Computed values

Calculations on Ni2Pd3Te5Se5 (#8) with r²SCAN+rVV10 yield an average volume per atom of 22 Å^3/atom.
Calculations on PbAl2O(BO3)2 (R-3c) with r2SCAN yield an average volume per atom of 14 Å^3/atom.
With PBE0, we obtain for Tl3PaF8 (#221) a net spin moment of 0.0 μ_B/atom.
Calculations on the (01-12) surface of Zr2W3Os (R-3m) with r2SCAN yield a surface formation energy of 3.1 J m-2.
With r²SCAN+rVV10, we obtain for CsSc3S4 (#166) a mass density of 3.87 g/cm³, an energy relative to competing phases of 13 meV/atom, an atomization energy per atom of 5.29 eV atom⁻¹ and an electronic DOS g(EF) of 0.40 per eV per atom.
With r2SCAN, we obtain for a (041)-oriented CaAl3 surface (#63) a surface formation energy of 0.8 J m-2.
With r²SCAN+rVV10, we obtain for RbPt3In5Ga (#59) an average volume per atom of 24 Å^3/atom.
Calculations on Cu2CdAl3PS5 (P-4) with derived from HSE06, and from the study of doping limits (r²SCAN, against HSE06's band edges) yield a Fermi energy range ΔEF between the two doping limits of 0.40 eV.
With r2SCAN, we obtain for a (01-111)-oriented La2Ir5Ga2 surface (#166) (remark: on (0 1 −1 11), next to Ir and La) a dissociative adsorption barrier of gas-phase N2 (r2SCAN) of 0.80 eV, a N2 dissociation barrier relative to the adsorbed molecule at the r2SCAN level of 1.54 eV, a DFT-r2SCAN transition-state energy for bond cleavage in N2 of 0.80 eV and a N2 dissociated-state energy with the fragments next to each other (r2SCAN meta-GGA) of -0.60 eV.
Calculations on Ti3V8CrB4C8 (#38) with r2SCAN yield a mass density of 5.52 g/cm³, an atomization energy per atom of 6.55 eV atom⁻¹ and an electronic DOS g(EF) of 0.475 per eV per atom.
Calculations on Ca4GeI4 (C2/m) with r²SCAN+rVV10 yield an incompressibility of 23 GPa.
With r2SCAN, we obtain for Cu2Mo4O13 (P-1) (no spin) a calculated smallest direct gap of 0.83 eV.
Calculations on NiAl2TiO6 (#146) with r²SCAN+U yield a G-modulus of 124 GPa and an elastic modulus (E) of 315 GPa.
With r²SCAN+rVV10, we obtain for a (310)-oriented La4Ge3 surface (#220) a surface formation energy of 1.2 J m-2.
With r2SCAN, we obtain for (N2O)(PF5)7 (#156) a high-frequency dielectric constant ε∞ (r2SCAN) of 1.79.
With r2SCAN, we obtain for ZnGa2GeN4 (I-42m) a calculated energy gap of 2.1 eV. In experiments on ZnGa2GeN4 (alloy, P63mc), the band gap is 3.02 eV.
Calculations on monoclinic LaTaO4 (#14) with HSE06 yield a calculated smallest direct gap of 5.24 eV, a mass density of 7.79 g/cm³ and an energy relative to competing phases of -54 meV/atom.
With HSE06, we obtain for Ca2Ge7O16 (#117) a calculated energy gap of 5.1 eV. In experiments on it, the optical gap is 5.5 eV (powder, diffuse reflectance).
Calculations on Ag11V4O16 (#2) with r2SCAN yield an average volume per atom of 15 Å^3/atom.
With r2SCAN, we obtain for inverse spinel MgAl2O4 (#91) a mass density of 3.64 g/cm³, an energy relative to competing phases of 20 meV/atom and an atomization energy per atom of 6.13 eV atom⁻¹. In the lab, MgAl2O4 (Fd-3m) shows a cohesive energy of 6.101 eV per atom. In the lab, MgAl2O4 (spinel) shows a density of 3.6 g/cm³ (polycrystal, true density of electrofused product, pores excluded).
With r²SCAN+rVV10, we obtain for NiSeS (Pmn21) an incompressibility of 90 GPa.
With r2SCAN, we obtain for a (0001)-oriented Ca4Ta2O9 surface (#165) a depth of the conduction band minimum below the vacuum level in semilocal DFT of -1.18 eV and an ionisation potential from a semi-local functional of 3.90 eV.
Calculations on the F interstitial in BaSrAlNbO6 (#216) with the study of a defect (r²SCAN, against HSE06's band edges) yield an E_form (mid-gap Fermi level, growth conditions favoring the defect) of 3.89 eV and a mid-gap formation enthalpy ΔHf of the F interstitial (Δμ_F = 0 relative to the element) of 0.08 eV.
With r²SCAN+rVV10, we obtain for Sr2TiGeO6 (#123) a net spin moment of 0.0 μ_B/atom.
With r2SCAN, we obtain for a (001)-oriented Co4GeB surface (#62) (nonmagnetic calculation) an E_vac − EF of 4.7 eV.
Calculations on a (10-3)-oriented Y5GaSiS3 surface (#8) with r2SCAN yield a surface formation energy of 0.8 J m-2.
Calculations on PbTi3O7 (#11) with the study of doping limits (r²SCAN, against HSE06's band edges) yield an EC − EF at the n-type doping limit of 0.48 eV and a p-type doping limit relative to the valence band maximum of 0.81 eV.
Calculations on BaBAsO5 (P3121) with HSE06 yield a calculated energy gap of 5.8 eV.
Calculations on Bi2TeO6 (#64) with r2SCAN yield a mass density of 8.81 g/cm³, an energy relative to competing phases of 8 meV/atom and an atomization energy per atom of 3.91 eV atom⁻¹.
Calculations on Cs2PdTe2 (#71) with r²SCAN+rVV10 yield a ΔEf of -1.0 eV atom⁻¹.
Calculations on Ag3AuRu2(SO4)6 (#2) with r2SCAN yield an average volume per atom of 13 Å^3/atom.
With r2SCAN, we obtain for a (110)-oriented ZrNi4Si2 surface (#136) (nonmagnetic calculation) a surface formation energy of 2.4 J m-2.